YIn3N4 in Pm-3m; revPBE; density of states within about 0.4 eV of the Fermi level: 0.039 states/eV per atom
CoNiSi₄ in R3̄m, neutral missing Co atom, 24-atom cell; GGA-PBE; mean outward shift of the defect site's first shell of neighbours: -0.051 Å; largest shift of a host atom: 0.140 Å
GeSb₂Se₄ in R3m; rev-vdW-DF2; lattice constant a: 4.022 Å; lattice constant c: 38.94 Å
SrAlSi in P6̄m2, neutral missing Sr atom, 24-atom cell, from the pure elements; MS2 (remark: doubtful: it includes the strain energy of another functional's geometry); defect formation energy: 2.59 eV
lead(II) fluoride in Fm3̄m, O at the F position, 1 in 16; GGA-PBEsol; net spin moment of the cell: 1 μB; largest spin moment on one atom: 0.479 μB
BiSbTe₃ in R3m, sheet, 1 layer; HSE (remark: doubtful); electron affinity: 4.22 eV
In4AlAs5 in Cm, neutral As vacancy (site 1 of 5), 30-atom cell, from the pure elements; r²SCAN (remark: doubtful); defect formation energy: 3.14 eV
TaNbAsP in Imm2; GGA-PBEsol; density of states within about 0.2 eV of the Fermi level: 0.152 states/eV per atom; mean Fermi velocity: 3.376 10⁵ m/s
HfSiC₂ in P6₃mc; GGA-PBEsol; volume: 13.0 Å³/atom
zinc-blende indium(III) antimonide in F4̄3m, (110) surface plane, 4.7 Å film; r²SCAN; electron affinity: 3.76 eV; vs expt.: electron affinity = 4.59 eV (single crystal, (110) face, photoelectric threshold minus gap)
CuAl2-type chromium diantimonide in I4/mcm, (101) surface plane, 8.6 Å film; r²SCAN (remark: doubtful: it includes the strain energy of another functional's geometry); surface energy: 0.49 J/m2
GaAlNP in Cm, (010) surface plane, 8.7 Å film; PET-OMAD-S (machine-learned potential); surface energy: 0.82 J/m2
GaAlSe₃ in Cc; MACE-MPA-0 (machine-learned potential); shear modulus (Hill average): 20.62 GPa; Young's modulus (Hill average): 50.94 GPa; Poisson's ratio (Hill average): 0.235; longitudinal speed of sound in a polycrystal: 3.731 km/s; transverse speed of sound in a polycrystal: 2.196 km/s; elastic Debye temperature: 244.9 K
fcc lanthanum; GGA-PBEsol; volume: 33.7 Å³/atom; vs expt.: volume = 37.03 Å³/atom (diffraction)
HfNF in F4̄3m, Y at the Hf position, 1 in 16; GGA-PBE; net spin moment of the cell: 1 μB; largest spin moment on one atom: 0.100 μB
NiCuAl in I4mm, (100) surface plane, 7.3 Å film; GGA-PBEsol; surface energy: 2.15 J/m2
barium tritelluride in P4̄2₁m, (100) surface plane, 15.8 Å film; GGA-PBEsol; ionization energy: 4.99 eV
Ga₄AlPAs₄ in Cm, (010) surface plane, 7.9 Å film; r²SCAN; electron affinity: 4.05 eV
CoAl₂ in P3̄m1, (112̄0) surface plane, 4.1 Å film; GGA-PBEsol; density of states within about 0.2 eV of the Fermi level: 0.904 states/eV per atom; spin polarisation near the Fermi level: -47.38 %; largest spin moment on one atom: 1.401 μB
Ta₄CN in P3̄m1, Zr at the Ta position (next to 3 C), 1 in 16; GGA-PBEsol; substitution energy: -0.03 eV
ordered BaI₀.₂₅Cl₁.₇₅ in Pm; PET-OMAD-S (machine-learned potential); shear modulus (Hill average): 11.89 GPa; Young's modulus (Hill average): 31.82 GPa; highest zone-centre vibration of the computed cell: 197.1 cm⁻¹; energy of mixing from BaCl2 and BaI2 in the Pnma structure: 1.529 meV/atom; Poisson's ratio (Hill average): 0.338; longitudinal speed of sound in a polycrystal: 3.358 km/s
Si2GeP3, sheet; r²SCAN; energy of mixing from GeP and SiP as such sheets: 2.777 meV/atom
Ga₃Al₂AsSb₄ in Cm, (010) surface plane, 4.3 Å film; GGA-PBEsol; mean distance to the nearest neighbour: 2.539 Å; distance between the film's outermost nuclei: 2.959 Å; shortest distance between two atoms: 2.416 Å
MgZnHF₃ in Cmcm; PET-MAD-S 1.6 (machine-learned potential); volume: 10.7 Å³/atom
hexagonal lanthana, (0001) surface plane, 12.4 Å film; r2SCAN+rVV10; calculated band gap: 4.41 eV; vs expt.: bulk La2O3 (P-3m1): band gap = 5.5 eV
Li5TaO5 in C2/m, F substituting for O (site 2 of 3), 20% F; DFT-LDA (remark: doubtful: the moment doesn't fit the electron count, so bands are partly filled on this k-mesh); net spin moment of the cell: 0.645 μB; largest spin moment on one atom: 0.183 μB
C40 tantalum disilicide in P6₂22, (0001) surface plane, 11.0 Å film; GGA-PBEsol (remark: doubtful: it includes the strain energy of another functional's geometry); surface energy: 2.65 J/m2
Fe6Sn3SiGe2 in P3m1; RPBE; calculated band gap: 0.00 eV
In6TeSe2S3 in Cm, sheet, 2 layers; MACE-MPA-0+D3(BJ) (machine-learned potential); cleavage energy: 0.28 J/m2
PdSeS in Pca2₁, (100) surface plane, 8.5 Å film; GGA-PBEsol; mean distance to the nearest neighbour: 2.274 Å; distance between the film's outermost nuclei: 6.813 Å; shortest distance between two atoms: 2.216 Å
Hf₂ZrSe₃Te₃ in Cm; r2SCAN+rVV10; volume: 28.3 Å³/atom
Al₃As₂Sb in Cm, Be at the Al position (next to 3 As and 1 Sb), 1 in 15; GGA-PBE; substitution energy: 1.02 eV